With SevenNet-l3i5 (machine-learned potential), we obtain for Hf3N4Nb (Pm-3m, cubic) (cell parameters taken from Ti3NbN4) a VRH shear modulus G of 137.2 GPa, a Hill Young's modulus EH of 376.3 GPa, a C11 of 966.5 GPa, a C12 of 245.8 GPa, a C44 of 62.24 GPa and a ν (Hill average) of 0.371.
Calculations on AlB3N4 (C2/m) (-1% biaxial strain in the (001) plane) with rVV10 (remark: doubtful: the cell may not be fully relaxed) yield a conduction-band effective mass of 0.91 m₀.
In the lab, TiRu (Pm-3m) shows a volume of 14.47 Å³/atom (diffraction). Calculations on B2 TiRu (Pm-3m) with GGA-PBE yield an atomic volume of 14.6 Å^3/atom.
Calculations on GeK2O4Sn (C2, monoclinic) with LDA yield a ΔEf of -1.91 eV per atom.
Experiment gives SeSn (Pnma) a smallest direct gap of 1.06 eV (orthorhombic layered, single crystal, 300 K, spectroscopic ellipsometry). With r2SCAN+rVV10, we obtain for alpha-SeSn a calculated minimum direct energy gap of 1.083 eV.
With GGA-PBE, we obtain for a two-dimensional crystal of O4Sn3Zn (biaxial in-plane strain ε = +1.5%) a calculated minimum direct energy gap of 2.702 eV.
With PET-OMat-S (machine-learned potential), we obtain for S4SiZr (R-3m, rhombohedral) a C11 of 83.78 GPa, a C12 of 112.6 GPa, a C13 of 60.05 GPa, a C33 of 80.30 GPa and a C44 of 24.39 GPa.
With revPBE, we obtain for trilayer nickelate La4Ni3O8 (biaxially strained by +2% in the (001) plane, cell otherwise fixed) a magnetization M of 0.13 μB/atom.
With GGA-PBEsol, we obtain for Sc2TiO5 (Cmc21) a ΔEf of -3.48 eV per atom.
Calculations on CdClCsI2 (Pmmm, orthorhombic) (ε_biax = -0.5% in the (010) plane) with GGA-PBE yield an elastic strain energy of 0.286 meV per atom and a half-trace of the in-plane stress tensor (compression negative) of -0.164 GPa.
With r²SCAN, we obtain for GeO8Si2Sn (C2, monoclinic) (under uniaxial strain of -0.8% in the [100] direction) a unit-cell edge length a of 7.059 Å, a b of 7.103 Å, a unit-cell parameter c of 7.191 Å, a volumetric mass density of 3.459 g cm⁻³, a mean nearest-neighbor separation of 1.660 Å and a shortest center-to-vertex distance in the Si coordination polyhedron of 1.623 Å.
With SCAN, we obtain for Zr4C3N (R-3m) an electronic density of states near the Fermi level (within about 0.2 eV) of 0.154 states/eV per atom.
Calculations on AuBe (R-3m) with GGA-PBEsol yield a ΔEf of 0.03 eV per atom.
With GGA-PBE, we obtain for MgSiAs2 (Pna21) (on the lattice of MgSiP2) an orientationally averaged effective hole mass (harmonic average) of 0.358 m₀.
As measured, unstrained Fe0.5Ni0.5 (alloy, Fm-3m) has a saturation moment per atom of 1.56 μB (single crystal, 300 K, disordered, volume magnetization). Calculations on FeNi (P4/nmm, tetragonal) (ε_biax = +2% in the (110) plane) with vdW-DF yield a magnetization M of 1.57 μB/atom.
Calculations on CsF6RbZr (P-3m1, trigonal) (P-3m1 configuration, 0% heteroatomic pairs) with AM05 (remark: doubtful: it includes the strain energy of another functional's geometry) yield an energy difference ΔE with respect to the P3m1 ordered configuration of -1.713 meV per atom.